crystal & space group & system & method & remark & result & experimental value \\
\hline
C$_{14}$H$_{12}$O$_{8}$S$_{4}$ & P$\bar{1}$, #2 & +0.5% axial strain in the [001] direction & r²SCAN+D4 & - & calculated smallest direct gap 0.927 eV & - \\
In$_{2}$NP & P3m1, #156 & - & LDA & - & calculated band gap 0.00 eV & - \\
TiSnPb$_{2}$O$_{6}$ & Fm$\bar{3}$m, #225 & - & HSE06 & - & calculated band gap 3.76 eV & - \\
GaPtMg & I4mm, #107 & - & LDA & - & volume 15.3 Å³ per atom & - \\
RuScSr$_{2}$O$_{6}$ & P4/mmm, #123 & - & SevenNet-0 (machine-learned potential) & - & lowest optical phonon at the zone centre (negative if imaginary) -104.3 cm⁻¹ & - \\
Ti6C3N2 & C2/m & -3% biaxial strain in the (010) plane & r²SCAN & - & lattice constant a 5.124 Å; lattice constant b 9.271 Å; lattice constant c 5.088 Å; density 5.124 g/cm³; mean distance to the nearest neighbour 2.041 Å; shortest distance from C to its first shell of neighbours 2.001 Å & - \\
Zr$_{4}$N & Pm$\bar{3}$m, #221 & - & OFR2 & - & volume 18.7 Å³ per atom & - \\
AlGa$_{2}$InSb$_{4}$ & Fmm2, #42 & - & rSCAN & doubtful: it includes the strain energy of another functional's geometry & energy relative to the I-4 order 1.964 meV/atom & - \\
PtCo3Pd & Imm2 & - & GGA-PBEsol & - & density of states within about 0.2 eV of the Fermi level 1.057 states/eV per atom; spin polarisation near the Fermi level -68.44 %; largest spin moment on one atom 1.845 μB & - \\
WC & P4/nmm, #129 & - & r²SCAN & doubtful: two programs disagree under PBEsol & extinction coefficient at 589 nm 3.970; extinction coefficient at 193 nm 2.108 & - \\
RuGe & C2/m & - & GGA-PBEsol & - & mean distance from the Ru site to its 10 nearest neighbours 2.643 Å & - \\
Ba$_{4}$GeBr$_{10}$ & I4/m, #87 & - & PBE0 & - & calculated smallest direct gap 4.750 eV & - \\
VOCl & - & free-standing 2D crystal, in-plane strain: +4.8%, biaxial & HSE06 & - & calculated band gap 2.57 eV & - \\
Na2InBiI6 & R3 & +1% biaxial strain in the (0001) plane & HSE06 & - & volume 43.1 Å³ per atom & - \\
C$_{10}$H$_{4}$N$_{2}$S$_{2}$ & P2$_{1}$/c, #14 & biaxially strained by +2% in the (010) plane & rVV10 & - & volume 12.5 Å³ per atom & unstrained C10H4N2S2 (P21/c): volume = 12.86 Å³/atom (293 K, diffraction) \\
cubic Laves phase Rh$_{2}$Eu & - & biaxially strained by -3.6% in the (001) plane & MACE-MPA-0 (machine-learned potential) & - & volume 18.1 Å³ per atom & unstrained Rh2Eu (Fd-3m): volume = 17.73 Å³/atom (diffraction) \\
Ni$_{2}$CuCr & F222, #22 & - & GGA-PBEsol & - & net moment 0.00 μB per atom & - \\
HAlSO$_{5}$ & C2/c, #15 & - & GGA-PBEsol & doubtful & hole mass (harmonic mean over directions) 2.440 m_e & - \\
B1 CdTe & - & biaxially strained by -1.5% in the (110) plane & r²SCAN & - & density of states within about 0.2 eV of the Fermi level 0.400 states/eV per atom; mean Fermi velocity 5.136 10⁵ m/s; energy relative to the unstrained cell 3.836 meV/atom; mean in-plane stress, positive in tension -1.375 GPa & - \\
Ta2VPd9 & P4/mmm & - & SevenNet-l3i5 (machine-learned potential) & - & lowest optical phonon at the zone centre (negative if imaginary) 42.65 cm⁻¹ & - \\
Ti$_{5}$Se$_{4}$ & I4/m, #87 & - & r²SCAN & - & bulk modulus 90 GPa & - \\
SrSnHf2O6 & R3 & - & evGW0@r²SCAN & - & calculated band gap 4.68 eV & - \\
Fe3Rh & Fm-3m & - & HSE06 & - & net moment 2.44 μB per atom & Fe0.75Rh0.25 (alloy): saturation moment per atom = 2.39 μB (0 K) \\
Al$_{5}$PdMn$_{4}$ & P4/mmm, #123 & - & SCAN & - & density of states within about 0.2 eV of the Fermi level 0.412 states/eV per atom; spin polarisation near the Fermi level -40.55 %; largest spin moment on one atom 2.514 μB & - \\